Crystal  Symmetry  System  Theory  Remark  Theoretical energy gap [eV]  measured
ε-Fe  -  +3% uniaxial strain along [1-100], other dimensions held  r2SCAN+rVV10  -  0.00  unstrained Fe (Im-3m): band gap 0 eV (a metal, no gap)
V2Nb2S5Se3  Pm  spins alternating (001) planes  HSE06+D3(BJ)  -  0.00  -
ScAuTe2  R-3m  -  HISS  doubtful  0.47  -
Mg2HfO4  C2/m  -  CAM-B3LYP  -  8.73  -
C6Cl4BrNO  P21  -  rVV10  -  0.80  -
Co2NiSi2  R3m  -  HISS  -  0.00  -
La2HfN2S2  I4/mmm  -  B3PW91  -  2.19  -
LiY2RuO6  C2/m  at 20 GPa  HSE06  -  1.95  -